First-principles data

formula, space group, theory, result, observed
Sc5NbCo6, Immm, r2SCAN meta-GGA, saturation magnetization 0.17 T; electron spin polarisation at εF 40 %, -
TiFe4Ga3 intermetallic, Pmmm, r2SCAN meta-GGA, saturation magnetization 0.99 T; electron spin polarisation at εF -25 %, -
RbYPuCl6 (rubidium yttrium plutonium chloride), P-31c, r2SCAN+U, saturation magnetization 0.22 T, -
CrTi5(PO4)6, P1, r2SCAN+U, saturation magnetization 0.053 T, -
Tl4WF6, P4/mnc, r2SCAN+U, saturation magnetization 0.14 T; electron spin polarisation at εF -1 %, -
Y2CuGe4O12, P-1, r2SCAN+U, saturation magnetization 0.046 T, -
V3MoFe2, Cmmm, r2SCAN meta-GGA, saturation magnetization 0.20 T; electron spin polarisation at εF 22 %, -
CrNpOS2, C2/m, r2SCAN meta-GGA, saturation magnetization 0.56 T; electron spin polarisation at εF 96 %, -
Gd3MoO7 (gadolinium molybdenum oxide), Pnma, r2SCAN+U, saturation magnetization 0.63 T, -
CoRuIr2 intermetallic, I4/mmm, r2SCAN meta-GGA, saturation magnetization 0.50 T; electron spin polarisation at εF -2 %, -
Li2BiNpSe4 (lithium bismuth neptunium selenide), P2/m, r2SCAN meta-GGA, saturation magnetization 0.24 T, -
elpasolite Cs2KCeF6, -, r2SCAN+U, saturation magnetization 0.052 T, -
YW2Fe10, Immm, r2SCAN meta-GGA, saturation magnetization 1.52 T; electron spin polarisation at εF -8 %, -
Y2RuGeSi, C2/m, r2SCAN meta-GGA, saturation magnetization 0.023 T; electron spin polarisation at εF 39 %, -
BaCeAgSe3 (barium cerium silver selenide), Cmcm, r2SCAN+rVV10, saturation magnetization 0.069 T, -
Mg2HfVO6 (magnesium hafnium vanadium oxide), P1, r2SCAN+U, saturation magnetization 0.11 T, -
C20H20Cl4CuN14, P-1, r2SCAN+rVV10, saturation magnetization 0.018 T, -
GaMo4Se8 (gallium molybdenum selenide), R3m, r2SCAN meta-GGA, saturation magnetization 0.043 T, -
Cu2PO4, P-1, r2SCAN meta-GGA, saturation magnetization 0.009 T; electron spin polarisation at εF -60 %, -
EuCuSb (europium copper antimonide), P6_3/mmc, r2SCAN meta-GGA, saturation magnetization 1.10 T; electron spin polarisation at εF 95 %, "saturation moment per atom 2.067 μB (hexagonal ABC-type layered, single crystal, 2 K, magnetisation)"
Ba3LaMn2O8 (barium lanthanum manganese oxide), Amm2, r2SCAN+U, saturation magnetization 0.40 T; electron spin polarisation at εF 100 %, -
Tutton salt Rb2Cu(SO4)2·6H2O, -, r2SCAN+U, saturation magnetization 0.034 T, -
CuAm3GeS7, P63, r2SCAN meta-GGA, saturation magnetization 0.81 T; electron spin polarisation at εF 100 %, -
TiCr3Ge2C2, P3m1, r2SCAN meta-GGA, saturation magnetization 0.21 T; electron spin polarisation at εF 7 %, -